Compound & Space group & System & Method & Remark & Result & observed \\
\hline
Ca2MnO3F & P4/nmm, #129 & - & PBE+U & - & unit-cell edge length a 3.777 Å; c lattice constant 12.72 Å & - \\
HfTiC2O8 & I-4m2, #119 & pressurized to 1.5 GPa & PBEsol & - & unit-cell edge length a 6.275 Å; c lattice constant 5.324 Å; mass per unit volume 5.995 g cm⁻³; ⟨d_NN⟩ 1.508 Å; mean bond length between the Ti site and its 8 nearest neighbours 2.073 Å & - \\
Eu2HoTaO6 & P2_1/c, #14 & - & PBE+U & - & unit-cell edge length a 5.829 Å; lattice parameter b 5.919 Å; c lattice constant 10.11 Å; cell angle beta (conventional cell) 125.0 ° & - \\
Pb2SSe & R-3m, #166 & - & PBEsol & - & unit-cell edge length a 4.243 Å; c lattice constant 41.57 Å; mass per unit volume 8.075 g cm⁻³; ⟨d_NN⟩ 2.990 Å & - \\
CdZrO2Br2 & P4mm, #99 & - & PBE+D3(BJ) & - & unit-cell edge length a 3.681 Å; c lattice constant 8.421 Å; mass per unit volume 5.754 g cm⁻³; ⟨d_NN⟩ 2.436 Å & - \\
Al2B2N3As & Pmm2, #25 & pressurized to 6 GPa & rVV10 & - & unit-cell edge length a 3.013 Å; lattice parameter b 6.215 Å; c lattice constant 5.293 Å; mass per unit volume 3.226 g cm⁻³; ⟨d_NN⟩ 1.685 Å; smallest first-neighbour distance of arsenic 1.911 Å & - \\
RuFe2Pt & P4/mmm, #123 & - & PBEsol & not the ground state & unit-cell edge length a 3.066 Å; c lattice constant 5.493 Å; mass per unit volume 13.11 g cm⁻³; ⟨d_NN⟩ 2.551 Å & - \\
scheelite-type strontium tungsten oxide & - & pressurized to 2 GPa & PBE & - & unit-cell edge length a 5.441 Å; c lattice constant 11.98 Å; mass per unit volume 6.283 g cm⁻³; ⟨d_NN⟩ 1.927 Å; smallest first-neighbour distance of tungsten 1.796 Å; longest W–X distance (X = first-shell neighbor) 1.796 Å & SrWO4 (scheelite, I41/a) at ambient pressure: density 6.35 g/cm³ (calculated from X-ray cell); SrWO4 (tetragonal, I41/a) at ambient pressure: a = 5.411, c = 11.924 Å \\
Mn3Ge & P63/mmc & - & PBE & - & unit-cell edge length a 5.169 Å; c lattice constant 4.179 Å; mass per unit volume 8.157 g cm⁻³; ⟨d_NN⟩ 2.520 Å; smallest first-neighbour distance of germanium 2.585 Å; longest Ge–X distance (X = first-shell neighbor) 2.597 Å & a = 5.36, c = 4.32 Å (hexagonal DO19) \\
KFe2As2 & I4/mmm, #139 & [110] axis strained uniaxially by -3% & PBE & - & unit-cell edge length a 3.677 Å; c lattice constant 14.53 Å; mass per unit volume 5.086 g cm⁻³; ⟨d_NN⟩ 2.548 Å; smallest first-neighbour distance of potassium 3.354 Å; longest K–X distance (X = first-shell neighbor) 4.070 Å & unstrained KFe2As2 (ThCr2Si2 type, I4/mmm): a = 3.842, c = 13.861 Å (X-ray diffraction) \\
BaSrTi2O6 (BST 50/50) & R3m, #160 & biaxially strained by -2.4% in the (0001) plane & PBE & - & unit-cell edge length a 5.528 Å; c lattice constant 14.10 Å; mass per unit volume 5.561 g cm⁻³; ⟨d_NN⟩ 2.057 Å; smallest first-neighbour distance of titanium 1.886 Å; longest Ti–X distance (X = first-shell neighbor) 1.888 Å & - \\
GaAlBN3 & P3m1 & at 1.5 GPa & PBE & - & unit-cell edge length a 2.985 Å; c lattice constant 14.64 Å; mass per unit volume 4.396 g cm⁻³; ⟨d_NN⟩ 1.739 Å; smallest first-neighbour distance of nitrogen 1.513 Å; longest N–X distance (X = first-shell neighbor) 1.957 Å & - \\
InGaNAs & P3m1, #156 & [1-100] axis strained uniaxially by +2.4% & PBEsol & - & unit-cell edge length a 3.664 Å; c lattice constant 6.572 Å; mass per unit volume 6.041 g cm⁻³; ⟨d_NN⟩ 2.230 Å; smallest first-neighbour distance of arsenic 2.511 Å; longest As–X distance (X = first-shell neighbor) 2.552 Å & - \\
Sr2PbTi3O9 & P4/mmm, #123 & - & r2SCAN & - & unit-cell edge length a 3.921 Å; c lattice constant 11.77 Å; mass per unit volume 6.147 g cm⁻³; ⟨d_NN⟩ 2.119 Å; smallest first-neighbour distance of titanium 1.952 Å; longest Ti–X distance (X = first-shell neighbor) 1.979 Å & - \\
Y2CoNi11P7 & Pm & - & PBE & - & unit-cell edge length a 9.027 Å; lattice parameter b 3.672 Å; c lattice constant 9.030 Å; cell angle beta (conventional cell) 119.9 ° & - \\
WMoS4 & R3m & +2% uniaxial strain along [11-20] & PBE+D3(BJ) & - & unit-cell edge length a 3.159 Å; c lattice constant 35.93 Å; mass per unit volume 6.467 g cm⁻³; ⟨d_NN⟩ 2.397 Å; smallest first-neighbour distance of sulfur 2.393 Å; longest S–X distance (X = first-shell neighbor) 2.418 Å & - \\
simple cubic elemental antimony & - & - & PBEsol & - & unit-cell edge length a 3.054 Å; mass per unit volume 7.100 g cm⁻³; ⟨d_NN⟩ 3.054 Å & a = 3.16 Å (diffraction); Sb (hexagonal, R-3m): density 6.69 g/cm³ (293 K) \\
AlPO4 & I-4 & -2.25% biaxial strain in the (001) plane & r2SCAN & - & unit-cell edge length a 4.885 Å; c lattice constant 7.462 Å; mass per unit volume 2.275 g cm⁻³; ⟨d_NN⟩ 1.563 Å; smallest first-neighbour distance of phosphorus 1.528 Å; longest P–X distance (X = first-shell neighbor) 1.528 Å & unstrained AlPO4 (I-4): a = 4.85, c = 6.6 Å (diffraction); unstrained AlPO4 (berlinite, P3121): density 2.62 g/cm³ (298 K) \\
CuAlCr4S8 & F-43m & -2% biaxial strain in the (111) plane & PBEsol & - & unit-cell edge length a 9.744 Å; mass per unit volume 3.989 g cm⁻³; ⟨d_NN⟩ 2.270 Å; smallest first-neighbour distance of aluminum 2.251 Å; longest Al–X distance (X = first-shell neighbor) 2.271 Å; strain component in the direction normal to (111) 1.706 % & unstrained CuAlCr4S8 (cubic breathing pyrochlore (A-site ordered spinel), F-43m): a = 9.903 Å (25 K, powder XRD) \\
Zr2TiSnTe8 & P2/m, #10 & - & PBE+D3(BJ) & - & unit-cell edge length a 6.398 Å; lattice parameter b 7.926 Å; c lattice constant 6.792 Å; mass per unit volume 6.605 g cm⁻³; ⟨d_NN⟩ 2.818 Å; cell angle beta (conventional cell) 90.83 ° & - \\
33R-carborundum & - & - & PBE & - & unit-cell edge length a 3.095 Å; c lattice constant 83.52 Å; mass per unit volume 3.172 g cm⁻³; ⟨d_NN⟩ 1.895 Å; min. NN distance for Si 1.894 Å & a = 3.073, c = 82.94 Å (33R); SiC (4-layer polytype, P63mc): density 3.21 g/cm³ (ceramic, sintered, mixed 4H/6H, powder with 0.6 wt% O) \\
W2Mo5CrN8 & Pm, #6 & - & PBEsol & - & unit-cell edge length a 4.894 Å; lattice parameter b 2.820 Å; c lattice constant 11.21 Å; mass per unit volume 10.85 g cm⁻³; ⟨d_NN⟩ 2.124 Å; cell angle beta (conventional cell) 90.04 ° & - \\
hexagonal manganese monotelluride & - & [1-100] axis strained uniaxially by +0.5% & PBE & - & unit-cell edge length a 4.101 Å; c lattice constant 6.394 Å; mass per unit volume 6.529 g cm⁻³; ⟨d_NN⟩ 2.851 Å; smallest first-neighbour distance of tellurium 2.851 Å; longest Te–X distance (X = first-shell neighbor) 2.859 Å & unstrained MnTe (hexagonal, P63/mmc): density 6 g/cm³ (298 K); unstrained MnTe (α, NiAs type, P63/mmc): a = 4.143 Å (293 K) \\
KNaSbNbO6 & F-43m & - & PBE & - & unit-cell edge length a 7.983 Å; mass per unit volume 4.867 g cm⁻³; ⟨d_NN⟩ 2.158 Å; smallest first-neighbour distance of oxygen 1.990 Å; longest O–X distance (X = first-shell neighbor) 2.001 Å & - \\